Computed values

We ran LAK on Sb in Fm-3m, #225 and found that its volume per atom is 29 Å^3/atom. When it is measured, the volume is 24.49 Å³/atom (diffraction).
We ran PBE0@PBE on AlBN2 in Aem2 and found that its calculated minimum direct band gap is 5.254 eV.
When LaBiAl2O6 in P4/nbm, #125 is calculated with DFT-PBEsol, the conduction-band effective mass is 0.58 m_e.
When ThB12 in Fm-3m, #225 (+2.4% biaxial strain parallel to (111)) is calculated with DFT (LDA), the volume per atom is 8 Å^3/atom.
When BaAg2S2 in P-3m1 is calculated with HSE06@PBE, the calculated E_gap is 2.0 eV.
When Zn2SSe in P-4m2, #115 ((001) in-plane biaxial strain of +1.5%, no out-of-plane cell relaxation) is calculated with Stillinger-Weber (force field), the energy relative to the unstrained structure is 5.171 meV/atom and the average in-plane normal stress (+ tensile, − compressive) is 2.505 GPa.
We ran r2SCAN+D4 on Be2BiBr in P3m1, #156 and found that its calculated E_gap is 0.0 eV.
When Ba2ZrTiO6 in P4/mmm, #123 ((110) in-plane biaxial strain of -1.5%, no out-of-plane cell relaxation) is calculated with DFT-PBE, the average nearest-neighbor distance is 2.176 angstrom, the minimum distance from Ti to its nearest neighbors is 1.960 angstrom and the distance from titanium to the furthest atom in its first coordination sphere is 2.044 angstrom.
We ran DFT (LDA) on CdHgBr4 in C2/m, #12 (at the lattice parameters of CdHgCl4) (remark: doubtful) and found that its conduction-band effective mass is 0.38 m_e.
When LiNbO3-type TiFeO3 (-1% biaxial strain parallel to (0001)) is calculated with DFT-PBE, the volume per atom is 10 Å^3/atom. Measurements on unstrained TiFeO3 (R-3) find a volume of 10.53 Å³/atom (diffraction).
We ran SevenNet-l3i5 (machine-learned potential) on NaZn13 in Fm-3c, #226 and found that its volume per atom is 17 Å^3/atom. In experiments on NaZn13 (Fm-3c), the volume is 16.55 Å³/atom (diffraction).
We ran MACE-MPA-0+D3(BJ) (machine-learned potential) on Hf2SiGeO8 in I-4 and found that its volume per atom is 10 Å^3/atom.
When GeSi2O6 in C222 is calculated with DFT-PBE (remark: doubtful), the ⟨d⟩ from the Ge site to its 4 NNs is 1.744 angstrom.
We ran WC on CoNiSe2 in P-3m1, #164 ((0001) in-plane biaxial strain of +2%, no out-of-plane cell relaxation) and found that its near-Fermi-level density of states (DOS, window half-width ≈ 0.2 eV) is 0.870 states/eV per atom and its mean carrier speed at the Fermi energy is 3.225 10⁵ m/s.
When GaAlBP3 in P3m1, #156 is calculated with PET-MAD-S 1.6 (machine-learned potential), the lowest ω_opt(Γ) (< 0 if imaginary) is 91.66 cm-1.
When Nb4MnSi in P4/mcc, #124 is calculated with DFT-PBE, the max. atomic spin moment m_s is 1.250 μB.
We ran DFT-HSE06 on K2OsF5Br in I4mm, #107 and found that its calculated E_gap is 0.0 eV.
When MgZnHfSiO6 in R3, #146 is calculated with PBE0@PBE, the calculated minimum direct band gap is 6.617 eV.
When Y3InGa2N6 in P3m1 is calculated with PET-OMAD-S (machine-learned potential) (remark: without LO-TO splitting), the highest optical phonon frequency at Γ is 662 cm-1.
We ran DFT (LDA) on B6P in R-3m, #166 and found that its volume per atom is 8 Å^3/atom.
When CaCdSn in P-62m is calculated with DFT-r2SCAN (remark: doubtful: it includes the strain energy of another functional's geometry), the E_form is -0.6 eV atom⁻¹.
When AlP in P63/mmc, #194 is calculated with r2SCAN+rVV10, the lowest ω_opt(Γ) (< 0 if imaginary) is -93.60 cm-1.
When MnZn in Pm-3m (+1% biaxial strain in the (110) plane) is calculated with DFT-r2SCAN (remark: doubtful), the volume per atom is 15 Å^3/atom. When unstrained MnZn (Pm-3m) is measured, the volume is 14.47 Å³/atom (diffraction).
When MgS2 in R-3m, #166 (shear strain of +4.5% between the [0001] and [1-100] directions) is calculated with DFT-PBEsol, the average nearest-neighbor distance is 2.247 angstrom, the minimum distance from Mg to its nearest neighbors is 2.566 angstrom and the distance from magnesium to the furthest atom in its first coordination sphere is 2.607 angstrom.